First-principles data

With r²SCAN, we obtain for La4 O9 Y2 in C2/m (biaxial ε∥ = -1.5%, (001) plane) a cell volume per atom of 15 Å³/atom. With PBE+D3(BJ), we obtain for Re2 S3 Te1 in P3m1 a volumetric mass density of 8.916 g/cm^3, an average nearest-neighbor distance ⟨dNN⟩ of 2.442 Å, a lattice constant a of 3.220 Å, a c of 12.36 Å and an average distance from the Re site to its 6 nearest neighbors of 2.479 Å. Calculations on HfZrTi2N4 in Pmmm (-0.8% biaxial strain in the (010) plane) with PBEsol yield a largest Zr–ligand distance in the first coordination shell of 2.199 Å and a strain along the (010) plane normal of 0.352 %. Calculations on Ge2 Pb8 Si1 Sn1 in I4/mmm with PET-OMat-S (machine-learned potential) yield a formation energy of 0.2 eV/atom. Calculations on Hf1 N4 Sn2 in Pm with PBEsol yield an effective mass of electrons of 0.22 m0. Calculations on SnGeO4 in Pnc2 with vdW-DF-cx (remark: doubtful: it includes the strain energy of another functional's geometry) yield a formation energy of -1.8 eV/atom. Calculations on Al1 Mo1 in Cmmm (at the lattice parameters of TiMo) with r²SCAN yield an average Fermi velocity of 5.366 10⁵ m/s. With PET-OMAD-S (machine-learned potential), we obtain for wurtzite cadmium selenide a cell volume per atom of 28 Å³/atom. In experiments on CdSe (P63mc), the volume is 28.05 Å³/atom (diffraction). With PW91, we obtain for rock-salt AgBr in Fm-3m (+1% biaxial strain in the (111) plane, other dimensions held) a strain energy Es of 1.183 meV/atom and an average in-plane stress (tensile positive) of 0.817 GPa. Calculations on B6N5P in Cm (-2.4% biaxial strain in the (001) plane) with PBE yield a lattice constant a of 9.782 Å, a b lattice parameter of 2.601 Å, a c of 6.500 Å, a volumetric mass density of 3.464 g/cm^3, an average nearest-neighbor distance ⟨dNN⟩ of 1.587 Å and a smallest first-neighbour distance of phosphorus of 1.786 Å. Calculations on Y2AlN3 in P-3m1 with PBE yield a C33 of 363.0 GPa and a C44 of 98.32 GPa. With PBE+D3(BJ), we obtain for Al1 As3 Ga3 Sb1 in Cm (remark: doubtful: it includes the strain energy of another functional's geometry) a formation energy of -0.3 eV/atom. With MACE-MPA-0 (machine-learned potential), we obtain for Ir5 Y1 in P6/mmm a cell volume per atom of 18 Å³/atom. With LDA, we obtain for Ag1 Na3 O1 in Pm-3m (biaxial ε∥ = -1.6%, (001) plane) a minimum optical phonon frequency ω_min at the Γ point (imaginary modes negative) of 91.12 1/cm. Calculations on GeScInSe4 in I-4m2 (-3% uniaxial strain along [001]) with PBEsol yield an electronic DOS in a window of about ±0.2 eV centered on the Fermi energy of 0.193 states/eV per atom, a strain energy Es of 8.014 meV/atom and a stress along the uniaxial loading direction (positive for tension) of -3.714 GPa. With PW91, we obtain for rutile vanadium dioxide in P42/mnm (+1% strain applied along the [001] axis) an electronic DOS in a window of about ±0.2 eV centered on the Fermi energy of 0.499 states/eV per atom, an electron spin polarization in an energy window around EF of 96.56 % and a highest spin magnetic moment among all atomic sites of 0.924 μB. With Tersoff (force field), we obtain for Ge7 Si1 in Amm2 (+2% strain applied along the [010] axis) a minimum optical phonon frequency ω_min at the Γ point (imaginary modes negative) of 109.5 1/cm. Calculations on Bi2 Ge1 Sb2 Se7 in P3m1 (biaxial ε∥ = -1%, (0001) plane) with rVV10 yield a lattice constant a of 4.118 Å, a c of 22.77 Å, a volumetric mass density of 6.390 g/cm^3, an average nearest-neighbor distance ⟨dNN⟩ of 2.885 Å, a smallest first-neighbour distance of antimony of 2.845 Å and a largest Sb–ligand distance in the first coordination shell of 3.065 Å. With LDA, we obtain for SiAs2O7 in P63/m a formation energy of -1.7 eV/atom. With PBE0@PBE, we obtain for Ba1 O6 Pb1 Zr2 in I4mm a computed minimum direct band gap of 5.999 eV. With PBE, we obtain for Cu2 In1 Ni1 in F-43m (at 10 gigapascals) a cell volume per atom of 13 Å³/atom. With PBEsol, we obtain for cubic gallium phosphide a static relative permittivity of 13. Experiment gives it a static permittivity of 11.11 (cubic). Calculations on I1 Sb1 W1 in P-6m2 with PET-OMat-S (machine-learned potential) (remark: doubtful: it includes the strain energy of another functional's geometry) yield a formation energy of 0.6 eV/atom. With MS2, we obtain for magnesium germanium nitride in P3m1 (biaxial ε∥ = -0.75%, (0001) plane) a cell volume per atom of 12 Å³/atom.